CuIn2SnO6 (space group P-6m2) by MACE-MPA-0 (machine-learned potential) (remark: without LO-TO splitting) -> highest phonon wavenumber at q = 0 (without LO–TO splitting) 590 cm^-1
4H-germanium by PET-OMat-S (machine-learned potential) -> relative energy E_rel (reference: P43212 structure) -130.7 meV atom⁻¹
lanthanum scandium oxide (LaScO3) (space group P3m1) by HSE06 -> theoretical smallest direct gap 5.337 eV; vs measured: LaScO3 (Pnma): band gap 6.0 eV (onset of optical conductivity)
WMoS3Se (space group P3m1), -1.2% biaxial strain in the (0001) plane by LDA -> theoretical smallest direct gap 1.752 eV
B5As2Sb3 (space group R3m) by PBE -> volume per atom 16.7 Å3/atom
W2NbGeSi5 (space group I4mm) by PET-MAD-S 1.6 (machine-learned potential) -> heat of formation -0.30 eV/atom
ε-ZrH2 (space group I4/mmm) by r2SCAN -> elastic tensor component C13 109.7 GPa, elastic tensor component C33 166.2 GPa, elastic tensor component C44 32.23 GPa, Poisson's ratio ν_H in the Hill approximation 0.408, longitudinal sound speed in the polycrystalline material 5.575 km s⁻¹, isotropic aggregate V_S 2.198 km s⁻¹
gold monobromide (AuBr), 2D slab by vdW-DF -> valence band maximum below the vacuum level 6.48 eV
PtNiSi2 (space group Pmc21), on the lattice of PtPdSi2 by PBE -> average nearest-neighbour interatomic distance 2.397 angstrom, mean distance d_avg of the 10 nearest atoms from the Ni site 2.644 angstrom
ZrSi5N8 (space group R-3m) by PBEsol -> static k value 27.0
Ni6Al7In2 (space group R3), uniaxially strained by -2.4% along [1-100] by PBE -> length of lattice vector a 7.001 angstrom, c lattice constant 15.29 angstrom, density 5.821 g/cm3, average nearest-neighbour interatomic distance 2.453 angstrom, smallest first-neighbour distance of nickel 2.418 angstrom, distance from Ni to its farthest first-shell neighbor 2.866 angstrom
α-stannous oxide (space group P4/nmm) by r2SCAN+D3(BJ) -> DOS within ~0.2 eV of E_F 0.025 states/eV per atom
TiHf2NbO8 (space group Pmmm), -2.4% isotropic strain within the (100) plane by PBEsol (remark: doubtful) -> DOS within ~0.4 eV of E_F 0.310 states/eV per atom, spin polarisation of the electronic states near the Fermi level 31.16 %, total energy per atom referenced to zero strain 16.91 meV atom⁻¹
W2S3Se (space group P3m1), +1.2% biaxial strain in the (0001) plane by MS2 -> theoretical smallest direct gap 1.302 eV
HfZr2Nb2N5 (space group R3m) by r2SCAN -> length of lattice vector a 3.186 angstrom, c lattice constant 38.96 angstrom, density 8.972 g/cm3, average nearest-neighbour interatomic distance 2.237 angstrom
TiV (space group Cmmm) by PBEsol (remark: without LO-TO splitting) -> highest phonon wavenumber at q = 0 (without LO–TO splitting) 201 cm^-1
Li2BiAsF12 (space group P-1), +1.6% isotropic strain within the (001) plane by PBE -> volume per atom 14.6 Å3/atom
TiNb2CN2 (space group P-3m1) by revPBE -> DOS within ~0.2 eV of E_F 0.440 states/eV per atom
ScInO3 (space group R3c), -4.5% isotropic strain within the (0001) plane by LDA (remark: without LO-TO splitting) -> highest phonon wavenumber at q = 0 (without LO–TO splitting) 703 cm^-1
silver(I) selenide (Ag2Se) (space group Fm-3m) by PW91 -> volume per atom 22.6 Å3/atom; vs measured: Ag2Se (P212121): volume 19.80 Å³/atom (diffraction)
cubic barium titanium oxide (space group Pm-3m), +3% isotropic strain within the (001) plane by PBE (remark: doubtful) -> harmonic mean of the directional hole effective masses 1.233 m_0
Pb2RuSnO6 (space group Pmm2) by PBE -> DOS within ~0.2 eV of E_F 0.300 states/eV per atom, spin polarisation of the electronic states near the Fermi level -23.83 %, maximum local spin moment 1.232 μB
Co2Pt3Si10 (space group I4/mmm), at 4.5 GPa by r2SCAN -> ΔV/V_0 -2.348 %
titanium monoarsenide (TiAs) (space group Fm-3m) by PET-MAD-S 1.6 (machine-learned potential) -> heat of formation -0.99 eV/atom; vs measured: TiAs (P63/mmc): formation enthalpy -149.7 kJ/mol